formula, symmetry, case, functional, BTE-predicted c-direction phonon thermal conductivity κ_ph at 300 K in HSE06 [W m⁻¹ K⁻¹], experiment
ZnAlSbTe, Pmn2₁, temperature: 300, DFT-HSE06, 13.55, -
CdZnAlSbTe₂, Cm, temperature: 300, DFT-HSE06, 6.25, -
Mg₂Ge₂Sb₃P, C2, temperature: 300, DFT-HSE06, 7.45, -
Ti₃SiO₈, P-43m, temperature: 300, DFT-HSE06, 3.51, -
ScGaO₃, P6₃cm, temperature: 300, DFT-HSE06, 12.09, -
ilmenite-type LiAsO3, R-3, temperature: 300, HSE06+D3, 9.44, -
ZnBe₃Te₄, P-43m, temperature: 300, DFT-HSE06, 25.66, -
chalcopyrite zinc silicon arsenide, -, temperature: 300, DFT-HSE06, 20.70, thermal conductivity = 14 W/(m K) (300 K)